According to r2SCAN+rVV10, PdC6N4H8Cl2 (P-1) has a calculated energy band gap of 2.30 eV.
According to HSE06, BaFeNiP$_2$ (I-4m2, #119) has a calculated energy band gap of 0.00 eV.
According to r2SCAN+U, LaYTi$_2$O$_6$ (Pmc2$_1$, #26) has a calculated energy band gap of 1.23 eV.
At the HSE06 level, CuMn$_2$(AsO$_4$)$_2$ (P-1, #2) shows a calculated energy band gap of 2.71 eV.
According to HSE06, LiGa$_4$I$_5$ (I4, #79) has a calculated energy band gap of 2.23 eV.
According to HSE06, Rb$_2$Pd$_3$Se$_4$ (Fmmm, #69) has a calculated energy band gap of 1.55 eV.
At the r2SCAN level, Y$_4$Pd$_{12}$Ga (Im-3m, #229) shows a calculated energy band gap of 0.00 eV.
At the HSE06 level, NaLi$_2$NpO$_4$ (Cm, #8) shows a calculated energy band gap of 3.13 eV.
According to r2SCAN, Zr$_5$VFe$_4$ (P4/mmm, #123) has a calculated energy band gap of 0.00 eV.
At the HSE06 level, tetragonal argentic oxide shows a calculated energy band gap of 0.94 eV. Experiment gives AgO (P21/c) a band gap of 1.1 eV (upper end of a quoted experimental range).
According to HSE06, CrVO$_2$Br$_2$ (Pmm2, #25) has a calculated energy band gap of 2.40 eV.
At the HSE06 level, Sr$_2$InVO$_6$ (Fm-3m, #225) shows a calculated energy band gap of 3.10 eV.
At the r2SCAN level, OsBe$_3$ (I4/mmm, #139) shows a calculated energy band gap of 0.07 eV.
According to HSE06, Cs2MnS2 (Ibam) has a calculated energy band gap of 3.53 eV.
At the HSE06 level, Sr$_5$B$_4$TeO$_{14}$ (P4/mnc, #128) shows a calculated energy band gap of 4.68 eV.
According to r2SCAN, Fe$_2$Sn$_{13}$ (P-1, #2) has a calculated energy band gap of 0.00 eV.
At the HSE06 level, RbCoC$_4$O$_4$ (C2/c, #15) shows a calculated energy band gap of 5.12 eV.
According to r2SCAN, Y$_3$Cu$_2$Al$_4$ (C2/m, #12) has a calculated energy band gap of 0.00 eV.
At the HSE06 level, Ag$_3$BiF$_7$ (Cm, #8) shows a calculated energy band gap of 0.77 eV.
At the r2SCAN level, MgCu$_4$Au (F-43m, #216) shows a calculated energy band gap of 0.00 eV.
According to HSE06, GeNb$_4$Se$_8$ (P6$_3$/mmc, #194) has a calculated energy band gap of 0.00 eV.
According to r2SCAN, Ag2Zn3Al3 (R32) has a calculated energy band gap of 0.00 eV.
According to HSE06, NaReO2F2 (Cmcm) has a calculated energy band gap of 0.00 eV.
At the r2SCAN level, TaVGeC (P-6m2, #187) shows a calculated energy band gap of 0.00 eV.
According to HSE06, Th3PuN6 (P-1) has a calculated energy band gap of 1.96 eV.
According to HSE06, Np2BrF6 (C2/m) has a calculated energy band gap of 0.26 eV.
According to HSE06, Ba$_2$MnZrS$_6$ (P2$_1$/c, #14) has a calculated energy band gap of 0.10 eV.
According to HSE06, La$_3$BiPN (P2$_1$/m, #11) has a calculated energy band gap of 0.00 eV.
According to HSE06, ZnCrPuO$_6$ (P-31c, #163) has a calculated energy band gap of 1.72 eV.
At the HSE06 level, MgPdIr$_2$O$_6$ (Cmmm, #65) shows a calculated energy band gap of 0.00 eV.
According to HSE06, LaCuSnS$_3$ (Cmcm, #63) has a calculated energy band gap of 1.96 eV.
According to HSE06, Fe2Pd8Te (C2/m) has a calculated energy band gap of 0.00 eV.